DFT results

Within HSE06, RbCoF4 (P4/mbm) is found to have a maximum local magnetic moment of 3.15 Bohr magnetons, a spontaneous magnetization of 0.00 T and an energy by which FM order is favored over the best competing order of -79 meV per magnetic atom. Within r2SCAN+D4, zirconium(III) iodide (C2/m) is found to have a V/N of 38.5 Å³ per atom. Experiment gives ZrI3 (P63/mcm) a volume of 37.78 Å³/atom (diffraction). Co$_3$NiCu$_2$S$_8$ (R3m) was studied in r²SCAN, where its V/N equals 15.1 Å³ per atom. Within LAK, K2SrP6 (R-3m) is found to have a net magnetic moment μ of 0.00 μB per atom. Within r2SCAN+U, iron(II) diphosphate (C2/m) is found to have a maximum local magnetic moment of 3.48 Bohr magnetons, a spontaneous magnetization of 0.00 T and an energy by which FM order is favored over the best competing order of -2 meV per magnetic atom. Within PBEsol with Hubbard-I f levels, Mg$_3$Tm (P6$_3$/mmc) is found to have a computed Hubbard-I band gap, where it vanishes or is determined by a 4f level of 0.0 eV. Within r2SCAN+U, TlCoCl3 (P63/mmc) is found to have a maximum local magnetic moment of 2.66 Bohr magnetons, a spontaneous magnetization of 0.00 T and an energy by which FM order is favored over the best competing order of -9 meV per magnetic atom. hexagonal lithium cadmium borate was studied in r²SCAN, where its calculated density equals 4.56 g cm⁻³, its E$_{hull}$ (compound itself excluded from the hull) equals -19 meV/atom and its cohesive energy of the solid equals 5.04 eV atom⁻¹. Experimentally, LiCdBO3 (P-6) has a density of 4.5 g/cm³ (hexagonal, single crystal). InTlCl$_2$ (P2$_1$/m) (start: HSE06) was studied in GW (G₀W₀@HSE06), where its computed electronic band gap equals 3.00 eV. CoP2 (P21/c) was studied in PBE, where its calculated density equals 5.11 g cm⁻³, its E$_{hull}$ (compound itself excluded from the hull) equals -12 meV/atom and its cohesive energy of the solid equals 4.56 eV atom⁻¹. In experiments on it, the density is 5.08 g/cm³ (monoclinic, 300 K). Within r²SCAN, NbMoBe4 (F-43m) is found to have a V/N of 11.0 Å³ per atom. Within r²SCAN, CoLuTe (F$\bar{4}$3m) is found to have a calculated density of 10.26 g cm⁻³, an E$_{hull}$ (compound itself excluded from the hull) of 258 meV/atom and a cohesive energy of the solid of 4.45 eV atom⁻¹.